D0a Cu3Ti (ε_[010] = -1%, uniaxial) was studied in DFT-PBEsol, where its V/N equals 12.4 A^3/atom. Within MACE-MPA-0 (machine-learned potential), In5GaN5As (P3m1) is found to have a V/N of 17.1 A^3/atom. Within DFT-r2SCAN, ordered Hf0.5Ti1.5Zr2N (Fmmm, orthorhombic) is found to have a V/N of 16.9 A^3/atom. Within PET-OMat-S (machine-learned potential), kotulskite (PdTe) (P63/mmc) (-0.5% biaxial strain in the (0001) plane) is found to have a V/N of 21.9 A^3/atom. Measurements on unstrained PdTe (P63/mmc) find a volume of 21.17 Å³/atom (diffraction). GdKTe2 (R-3m, rhombohedral) (ε_[0001] = +0.8%, uniaxial) was studied in DFT-PBEsol, where its V/N equals 35.0 A^3/atom. As measured, unstrained GdKTe2 (R-3m) has a volume of 35.66 Å³/atom (diffraction). Within DFT-r2SCAN, Ag2GaS4Y (I-4, tetragonal) is found to have a V/N of 24.1 A^3/atom. Within DFT-r2SCAN, Na2Pb2S3 (C2/m, monoclinic) (ε_[001] = +0.75%, uniaxial) is found to have a V/N of 28.8 A^3/atom. Ir3Ru (Pmmm, orthorhombic) was studied in optB86b-vdW, where its V/N equals 14.2 A^3/atom. IrLiSe2 (P-3m1, trigonal) was studied in DFT-r2SCAN, where its V/N equals 18.1 A^3/atom. CsNbRb2Se3Te (Cm, monoclinic) (ε_[010] = +3%, uniaxial) was studied in MS0, where its V/N equals 41.3 A^3/atom. TiGe (P4/mmm) was studied in DFT (LDA), where its V/N equals 14.9 A^3/atom. Within r²SCAN+D3(BJ), Au2S3Si (Cmc2_1, orthorhombic) is found to have a V/N of 22.4 A^3/atom. Within DFT-PBEsol, Cs2HgS4Sn (C2, monoclinic) is found to have a V/N of 31.5 A^3/atom. NiB (Cmcm) was studied in rev-vdW-DF2, where its V/N equals 8.0 A^3/atom. Measurements on it find a volume of 8.02 Å³/atom (diffraction). Within TM, N3OTi4 (Cmmm, orthorhombic) is found to have a V/N of 9.6 A^3/atom. Within PBEsol+D3(BJ), BrF2Rb (R-3m, rhombohedral) (biaxial ε_∥ = -2.25%, (0001) plane) is found to have a V/N of 25.4 A^3/atom.